Calculations on Ga (gallium) (Fm-3m) with r2SCAN+D3(BJ) yield an atomic volume of 17 Å^3/atom. Experiment gives Ga (Cmcm) a volume of 18.68 Å³/atom (257 K, diffraction).

With r2SCAN, we obtain for Ga2AlPAs2 (C2) (+2.25% biaxial strain in the (001) plane) a calculated direct gap Eg,dir of 1.496 eV.

With r2SCAN+rVV10, we obtain for L12 MnNi3 a magnetic moment per atom of 1.4 μB per atom. In the lab, it shows a saturation moment per atom of 1.02 μB (atomically ordered).

Calculations on Hg3S2Te (I-4m2) with PBE (remark: without LO-TO splitting) yield an ω_max(Γ) of 229 cm⁻¹.

With r2SCAN, we obtain for SrSi6N8 (Imm2) (-1.5% uniaxial strain along [001]) a unit-cell edge length a of 7.900 Å, a b-axis lattice constant of 9.309 Å, a lattice constant c of 4.740 Å, a calculated density of 3.508 g/cm3, an average nearest-neighbor distance ⟨dNN⟩ of 1.773 Å and a shortest bond length from Si to its first coordination sphere of 1.673 Å. In the lab, SrSi6N8 (Imm2) shows a = 7.855, b = 9.26, c = 4.801 Å (diffraction, on the paper's own axes).

Calculations on 2H-WSe2 (P63/mmc) (+1% biaxial strain in the (0001) plane) with LDA yield an E(ε) − E(0) of 2.898 meV per atom and an average in-plane stress (tensile positive) of 2.366 GPa.

With r2SCAN, we obtain for W3Re (P4/mmm) a density of electronic states g(E) within roughly 0.2 eV on either side of the Fermi level of 0.596 states/eV per atom and an average band velocity magnitude at EF of 5.748 10⁵ m/s.

Calculations on Sn4SiGe3 (P3m1) (+3% biaxial strain in the (0001) plane) with PET-MAD-S 1.6 (machine-learned potential) yield an atomic volume of 30 Å^3/atom.

With PBEsol, we obtain for AlSb (aluminum antimonide) (Pa-3) an atomic volume of 27 Å^3/atom. Experimentally, AlSb (F-43m) has a volume of 28.86 Å³/atom (diffraction).

Calculations on AlPb2NbO6 (Pmm2) with PBE yield a calculated density of 8.259 g/cm3, an average nearest-neighbor distance ⟨dNN⟩ of 2.040 Å, a unit-cell edge length a of 3.957 Å, a b-axis lattice constant of 7.883 Å, a lattice constant c of 4.062 Å and an Al-site bond length averaged over the 5 nearest neighbours of 1.960 Å.

Calculations on brownmillerite barium indate (+1% uniaxial strain along [100]) with WC (remark: doubtful) yield a reciprocal of the direction-averaged inverse hole effective mass of 0.734 m_e.

With EAM (force field), we obtain for TiTaAl6 (Cmmm) (remark: without LO-TO splitting) an ω_max(Γ) of 303 cm⁻¹.

With r2SCAN, we obtain for Sr2CuNi2O5 (Cmmm) a largest atomic spin magnetic moment of 0.390 μ_B.

Calculations on InGa2AlP4 (Pm) with LDA yield a calculated bandgap energy of 1.2 eV.

Calculations on Zn2AsI (R-3m) with PBEsol yield a density of electronic states g(E) within roughly 0.2 eV on either side of the Fermi level of 0.252 states/eV per atom and an average band velocity magnitude at EF of 6.714 10⁵ m/s.

With PET-OMAD-S (machine-learned potential), we obtain for Lu2Zn17 (R-3m) (+1.6% biaxial strain in the (0001) plane) an atomic volume of 15 Å^3/atom. When unstrained Lu2Zn17 (R-3m) is measured, the volume is 15.85 Å³/atom (diffraction).

With BLYP, we obtain for YCo2Si2 (I4/mmm) a density of electronic states g(E) within roughly 0.2 eV on either side of the Fermi level of 0.566 states/eV per atom.

Calculations on Na2S3 (sodium trisulfide) (Cmc2_1) with PBEsol (remark: doubtful) yield an electron band mass of 0.52 m_e.

Calculations on ZrTiO4 (zirconium titanate) (I-4m2) (+1% biaxial strain in the (001) plane) with PET-MAD-S 1.6 (machine-learned potential) yield an atomic volume of 13 Å^3/atom.

Calculations on rocksalt zinc telluride with PBE yield a calculated density of 6.667 g/cm3, an average nearest-neighbor distance ⟨dNN⟩ of 2.886 Å, a unit-cell edge length a of 5.772 Å and a Zn-site bond length averaged over the 6 nearest neighbours of 2.886 Å. Experimentally, ZnTe (zincblende, F-43m) has a density of 5.636 g/cm³.

With PW91, we obtain for VCr3B3C (Amm2) (+1.6% biaxial strain in the (001) plane, other dimensions held) a density of electronic states g(E) within roughly 0.2 eV on either side of the Fermi level of 0.691 states/eV per atom.

Calculations on GaBPSb (R3m) with PBEsol yield an atomic volume of 18 Å^3/atom.

With MACE-MPA-0 (machine-learned potential), we obtain for Ca2ZrSnO6 (Fm-3m) (remark: without LO-TO splitting) an ω_max(Γ) of 824 cm⁻¹.

Calculations on HfZrTi2N4 (Cccm) with MACE-MPA-0 (machine-learned potential) yield an atomic volume of 11 Å^3/atom.

Calculations on CdI2-type hafnium diselenide (at 4 GPa) with optB86b-vdW yield an atomic volume of 23 Å^3/atom.

Calculations on rocksalt lead selenide (Fm-3m) (-1.6% uniaxial strain along [110]) with PBEsol (remark: without LO-TO splitting) yield an ω_max(Γ) of 58 cm⁻¹. As measured, unstrained PbSe (NaCl type, Fm-3m) has a zone-centre TO phonon of 44 cm⁻¹ (77 K).

With PBE0@PBE, we obtain for Sn3S5Se (P3m1) (-1% uniaxial strain along [11-20]) a calculated bandgap energy of 2.1 eV.

With GFN1-xTB (tight binding), we obtain for BAl3As4 (Amm2) (Imm2 order) an energy relative to the Amm2 ordering of 0.000 meV per atom.

Calculations on FeGa2Te4 (P-42m) (+3% biaxial strain in the (001) plane, other dimensions held) with r2SCAN (remark: not the ground state) yield a calculated bandgap energy of 0.0 eV.

Calculations on CdCo2O3 (P3m1) (at 16 GPa) with CHGNet 0.3.0 (machine-learned potential) yield an atomic volume of 12 Å^3/atom.

Calculations on AlNO4 (I-4) with MACE-MPA-0 (machine-learned potential) yield an elastic constant C44 of 31.88 GPa, a VRH Poisson's ratio of 0.290, a longitudinal wave speed cL in a polycrystal of 6.502 km/s, a transverse elastic wave velocity in the polycrystal of 3.537 km/s and a θD from the mean sound velocity of 522.8 K.

With LDA+SOC, we obtain for MoRe3S4Te4 (R3m) (-1.5% biaxial strain in the (0001) plane) a calculated bandgap energy of 0.0 eV.